Calculated properties

| compound | symmetry | system | lab value | method | remark | vacuum work function [eV] |
|---|---|---|---|---|---|---|
| ThAg2 | P6/mmm | (10-11) surface, 10.3 Å film | - | r²SCAN+D3(BJ) | - | 3.5 |
| Ga4Ni3 | C2/m | (001) surface, 4.6 Å thick layer | - | DFT-PBEsol | - | 4.5 |
| Zr | - | (10-11) thin film, ≈10 Å thick, Zr → Hf substitution at the outermost Zr sites | - | RPBE+SOC | - | 3.8 |
| S2Ta | R-3m | isolated sheet, 4 monolayers | S2Ta (P63/mmc): work function 5.6 eV | PBE+D3(BJ) | - | 5.1 |
| CoNiGeSi | P21 | (100) surface, 13.7 Å film | - | DFT-PBEsol | - | 4.8 |
| C54 TiSi2 | Fddd | (010) surface, 12.3 Å film | TiSi2 (Fddd): work function 3.95 eV | DFT-PBE | - | 4.6 |
| ZrSeTe | P3m1 | sheet, 3 layers | - | optB88-vdW | doubtful | 5.0 |
| MoPdS6Ti | Cm | isolated sheet, 2 monolayers | - | PBE+D3(BJ) | doubtful | 5.6 |
| ordered Zr0.5Ti0.5Si2 | F222 | (110) surface, 8.6 Å thick layer | - | DFT-PBEsol | - | 4.0 |
| CGeSi2 | R3m | (11-20) surface, 8.4 Å thick layer | - | DFT (LDA) | - | 4.5 |
| N2SiTi | R-3m | (11-20) surface, 5.6 Å thick layer | - | DFT-PBE | - | 4.1 |
| RuIrGeSi | P4mm | (110) surface, 10.3 Å film | - | AM05 | - | 4.8 |
| InC | P63/mmc | (0001) surface, 5.0 Å film | - | DFT-r2SCAN | - | 4.5 |
| B2 AlRu | Pm-3m | (110) surface, 8.5 Å thick layer | - | DFT-PBE | - | 4.7 |
| AlZr | P-6m2 | (11-20) surface, 10.8 Å film | - | optB86b-vdW | - | 3.4 |
| InSc3 | - | (111) thin film, ≈8 Å thick, In → Al substitution at the outermost In sites | - | DFT-PBE | - | 3.2 |